Computed values

Experimentally, Cd3As2 (I41/acd) has a formation enthalpy of -0.0789 eV/atom (tetragonal, 298 K). Calculations on alpha-Cd3As2 (I41/acd) with BEEF-vdW, with its ensemble's spread yield a formation enthalpy of -0.1 eV/atom. With RPA, we obtain for CsCl-type ScCu (based on the r2SCAN crystal structure) a formation enthalpy of -0.3 eV/atom. In the lab, Tl2S (anti-CdI2 type) shows a formation enthalpy of -97 kJ/mol, or -0.335 eV/atom. With B3LYP, we obtain for carlinite (Tl2S) a formation enthalpy of -0.5 eV/atom. Calculations on CsTbCdSe3 (Cmcm) with PBE0 yield a formation enthalpy of -1.6 eV/atom. Experiment gives AlI3 (P21/c) a formation enthalpy of -314 kJ/mol (298 K). Calculations on AlI3 (P21/c) (based on the r²SCAN-rVV10 crystal structure) with RPA yield a formation enthalpy of -0.8 eV/atom. In the lab, PbO2 (P42/mnm) shows a formation enthalpy of -277.4 kJ/mol, or -0.9584 eV/atom (tetragonal, 298 K). With SCAN, we obtain for beta-PbO2 (P42/mnm) a formation enthalpy of -0.8 eV/atom. With HSEsol, we obtain for CoP2 (P21/c) a formation enthalpy of -0.5 eV/atom. Experiment gives CoFe2O4 (Fd-3m) a formation enthalpy of -1087.4 kJ/mol (298 K). With DFT-r2SCAN, we obtain for CoFe2O4 (Imma) a formation enthalpy of -1.6 eV/atom. Experiment gives WOCl4 (I4) a formation enthalpy of -689 kJ/mol (tetragonal). With r2SCAN+D4, we obtain for WOCl4 (I4) a formation enthalpy of -1.4 eV/atom. In experiments on KO2 (I4/mmm), the formation enthalpy is -284.9 kJ/mol (298.15 K). With vdW-DF-cx, we obtain for tetragonal KO2 a formation enthalpy of -1.0 eV/atom. As measured, HfCo2 (Fd-3m) has a formation enthalpy of -118.2 kJ/mol (298 K, direct synthesis calorimetry). Calculations on C15 HfCo2 with DFT-PBE yield a formation enthalpy of -0.4 eV/atom. Calculations on K2AgVS4 (Fddd) with HSEsol yield a formation enthalpy of -1.1 eV/atom. As measured, PtGe (Pnma) has a formation enthalpy of -91 kJ/mol, or -0.47 eV per atom (by direct synthesis calorimetry). Calculations on MnP-type PtGe with revTPSS yield a formation enthalpy of -0.5 eV/atom. Calculations on YNiGe3 (Cmmm) with PBE0 yield a formation enthalpy of -0.6 eV/atom. In the lab, CeSn3 (Pm-3m) shows a formation enthalpy of -234.4 kJ/mol (powder, direct calorimetry). Calculations on CeSn3 (Pm-3m) with DFT-r2SCAN yield a formation enthalpy of -0.5 eV/atom. With optB86b-vdW, we obtain for Cs2KMnF6 (Fm-3m) a formation enthalpy of -2.9 eV/atom.